crystal & space group & system & method & remark & result & measured \\
\hline
ilmenite-type MgGeO3 & R-3 & - & DFT (PBEsol) & - & V/N 10 Å3/atom & volume 9.67 Å³/atom (diffraction) \\
hexagonal MnFe$_3$ & P6$_3$/mmc, no. 194 & - & MEAM (force field) & - & frequency of the lowest Γ-point optical mode (negative values denote imaginary frequencies) 100.0 cm-1 & - \\
tetragonal Rh$_2$PdAl$_3$ & P4/mmm, no. 123 & - & vdW-DF3-opt1 & doubtful: it includes the strain energy of another functional's geometry & formation energy -1.0 eV/atom & - \\
tetragonal Sc$_2$ZrGaO & P4/mmm, no. 123 & - & DFT (PBEsol) & - & C$_{33}$ 226.2 GPa; C$_{44}$ 43.38 GPa; direction-averaged Drude plasma frequency 3.716 eV; bare in-plane plasma frequency ω$_p$,ab 3.758 eV; unscreened plasma frequency along c 3.630 eV; ⟨ρλ⟩ (orientational average) 13.52 10⁻¹⁶ Ω m² & - \\
tetragonal MnFe$_7$N$_2$ & I4/mmm, no. 139 & - & r2SCAN meta-GGA & not the ground state & frequency of the lowest Γ-point optical mode (negative values denote imaginary frequencies) 44.62 cm-1 & - \\
orthorhombic K$_2$Tl$_2$Se$_3$S & Fmm2, no. 42 & - & DFT (PBEsol) & - & V/N 28 Å3/atom & - \\
CsCl-type MnPd & - & +2% biaxial strain parallel to (110), zero out-of-plane strain & DFT-LDA & not the ground state; doubtful & mean carrier speed at the Fermi energy 4.423 10⁵ m/s & - \\
tetragonal TiAg$_5$ & P4/mmm, no. 123 & - & HSE06 hybrid DFT & doubtful: it includes the strain energy of another functional's geometry & formation energy 0.1 eV/atom & - \\
tetragonal Rb$_2$MgSiS$_4$ & I$\bar{4}$2m, no. 121 & - & rMGGAC & - & computed E$_g$^dir 4.805 eV & - \\
Ti2Au3 & C2/m & - & DFT (PBEsol) & - & density of states N(E) averaged over approximately E$_F$ ± 0.2 eV 1.013 states/eV per atom; spin polarization near E$_F$ 30.78 %; arithmetic mean of the Voigt and Reuss shear moduli 53.91 GPa; aggregate Young's modulus Y (VRH) 145.7 GPa; max. atomic spin moment m$_s$ 0.566 Bohr magnetons; VRH Poisson's ratio 0.351 & - \\
Hf3ZrN4 & Pmm2 & - & DFT (PBEsol) & without LO-TO splitting & highest phonon wavenumber at q = 0 (without LO–TO splitting) 657 cm-1 & - \\
GeSi5 & I-4m2 & -1.6% uniaxial strain along [001] & Tersoff (force field) & - & strain energy per atom 1.548 meV atom⁻¹; uniaxial tensile stress (negative in compression) -1.504 GPa & - \\
orthorhombic ZnSiN2 & Pna21 & +3.6% shear strain between [001] and [100] & DFT (PBEsol) & - & computed E$_g$^dir 3.564 eV & - \\
rhombohedral ordered AlP$_{0.75}$As$_{0.25}$ & R3m, no. 160 & - & r2SCAN meta-GGA & without LO-TO splitting & highest phonon wavenumber at q = 0 (without LO–TO splitting) 466 cm-1 & - \\
hexagonal TiS$_2$ & P6$_3$mc, no. 186 & - & vdW-DF3-opt2 & - & V/N 19 Å3/atom & TiS2 (C2/m): volume 39.12 Å³/atom (diffraction) \\
Mg5Pd & P-62m & - & HSE06 hybrid DFT & - & density of states N(E) averaged over approximately E$_F$ ± 0.2 eV 0.323 states/eV per atom & - \\